Calculated properties

According to DFT-HSE06, orthorhombic Cu2GeSe3 (space group Imm2) has a calculated Eg of 0.09 eV. In the lab, it shows a band gap of 0.78 eV.

According to DFT-r2SCAN, ThZr2O6 (space group C2/c) has a calculated Eg of 4.23 eV.

According to DFT-HSE06, La2GeI2 (space group P-4m2) has a calculated Eg of 0.00 eV.

At the DFT-HSE06 level, BeNaBP2 (space group I-4m2) shows a calculated Eg of 0.97 eV.

According to HSEsol, TiTl3CsO4 (space group P1) has a calculated Eg of 2.59 eV.

According to DFT-HSE06, FeLi5N3 (space group Cc) has a calculated Eg of 0.72 eV.

According to DFT-r2SCAN, Gd2LiNaO4 (space group P2/c) has a calculated Eg of 4.22 eV.

At the DFT-HSE06 level, AgTmSe2 (space group P212121) (remark: 4f levels left out) shows a calculated Eg of 2.02 eV.

At the DFT-HSE06 level, AgSbSe2 (space group Fd-3m) shows a calculated Eg of 0.54 eV. In experiments on AgSbSe2 (Fm-3m), the band gap is 0.58 eV (298 K).

At the r2SCANh level, InTlS2-III shows a calculated Eg of 1.10 eV. In the lab, InTlS2 (layered, C2/c) shows a band gap of 2.28 eV (fundamental absorption edge).

According to r2SCAN+rVV10, GaInHgTe4 (space group I-4) has a calculated Eg of 1.05 eV.

According to DFT-r2SCAN, MnCd3Te2Se2 (space group C2) has a calculated Eg of 1.26 eV.